Ti₂BN (space group Cmcm, No. 63) was studied in r²SCAN+rVV10, where its ρ_calc equals 4.99 g/cm³, its signed distance to the hull of all other phases (positive above) equals 18 meV atom⁻¹, its cohesion energy equals 6.73 eV per atom and its density of states at the Fermi level equals 0.34 per eV per atom. Within the study of a molecule's splitting in DFT (RPBE, on a path from the gas that only a learned potential relaxed), a (100) slab of cubic dititanium carbide (remark: on (100)) is found to have an activation barrier E_a for dissociating gaseous H₂ on the surface, calculated with the RPBE functional of 0.00 eV. Within DFT-r2SCAN, Ti₂Co₁₂P₇ (space group P6̄, No. 174) is found to have a ρ_calc of 7.30 g/cm³, a signed distance to the hull of all other phases (positive above) of -6 meV atom⁻¹, a cohesion energy of 4.91 eV per atom and a density of states at the Fermi level of 0.39 per eV per atom. Within DFT-r2SCAN, Y6MoO12 (space group R-3) is found to have a static relative permittivity ε_r screening a point charge of 26.9. Y₁₅MnO₁₆(O₂)₈ (space group Cm, No. 8) was studied in DFT-r2SCAN, where its formation energy per atom equals -3.1 eV per atom. Within DFT-r2SCAN, Zn₂ScSbO₆ (space group R3, No. 146) is found to have a flatness of the Wulff polyhedron of 1.09. A (211) slab of Ba₃Sn₂ (space group P4/mbm, No. 127) was studied in r²SCAN+rVV10, where its work function Φ equals 2.7 eV. Mn₅Fe₅Si₆ (space group Amm2, No. 38) was studied in DFT-r2SCAN, where its formation energy per atom equals -0.3 eV per atom. Ca₂Ni₁₂As₇ (space group P6̄, No. 174) was studied in DFT-r2SCAN, where its formation energy per atom equals -0.5 eV per atom. In experiments on KNa2Sb (Fm-3m), the band gap is 1.0 eV (cubic, p-type photocathode) and the band gap is 1.0 eV (cubic, AlCu2Mn type, p-type). KNa₂Sb (space group Fm3̄m, No. 225) was studied in DFT-HSE06, where its computed min. direct gap equals 1.50 eV and its computed E_g^SOC equals 1.31 eV. A (112̄0) slab of BaMg₆O(AsO₄)₄ (space group R3̄m, No. 166) was studied in DFT-r2SCAN, where its ionization potential equals 6.2 eV. Sc6RhTe2 (space group P-62m) was studied in r²SCAN+rVV10, where its elongation of the Wulff shape equals 1.38, its flatness of the Wulff polyhedron equals 1, its area fraction of the dominant facet family in the Wulff shape equals 57 %, its average surface energy of the equilibrium crystal shape equals 1.11 J m-2, its E_form (5 nm NP) equals -0.685 eV per atom and its sphericity of the Wulff shape equals 0.93. Experiment gives Ag2Mo2O7 (P-1) a smallest direct gap of 2.71 eV (diffuse reflectance) and a band gap of 2.63 eV (diffuse reflectance). triclinic disilver dimolybdate was studied in DFT-HSE06, where its computed min. direct gap equals 3.11 eV and its computed E_g^SOC equals 3.03 eV. SrCu2GeS4 (space group P3221) was studied in DFT-r2SCAN (remark: no self-trapped carrier was found), where its hole self-trapping energy equals 0.00 eV. Within r²SCAN+U, a (112̄0) slab of LiZnVO₄ (lithium zinc vanadate) (space group R3, No. 146) is found to have an E_ads(H) on an anion of -0.14 eV. La₂Ni₃Ge₅ (space group Ibam, No. 72) was studied in DFT-r2SCAN, where its formation energy per atom equals -0.7 eV per atom. Ac₄InTe₃ (space group Pm3̄m, No. 221) was studied in r²SCAN+rVV10, where its formation energy per atom equals -1.5 eV per atom. Na₂SnSe₃ (space group P2₁/c, No. 14) was studied in DFT-r2SCAN, where its bulk modulus B_0 equals 16 GPa. CuZn₃InS₅ (space group P1, No. 1) was studied in r²SCAN+rVV10, where its lowest antisite pair formation energy equals 0.07 eV. TaGe (space group P213) was studied in DFT (LDA), where its net spin moment equals 0.0 μB/atom. Within DFT-r2SCAN, a neutral nickel-site vacancy (VNi) in half-Heusler TbNiSb (remark: 4f moments left out) is found to have a vacancy-induced change in total magnetic moment of 0.00 μB. A substitutional silver impurity at the barium site (AgBa) in BaNb₂O₆ (barium metaniobate) (space group C222₁, No. 20) was studied in r²SCAN, against HSE06's band edges, where its donor ionization energy equals 2.87 eV, its deepest defect transition level, from the nearer of the VBM and CBM equals 2.01 eV and its E_A − E_V for Ag equals 2.01 eV. A (100) slab of Sc₆Co₂Al (space group Immm, No. 71) (treated as non-magnetic) was studied in DFT-r2SCAN, where its surface energy γ equals 1.4 J m-2. CaAl2Sb2O7 (space group R32) was studied in DFT-HSE06, where its computed band gap equals 4.3 eV.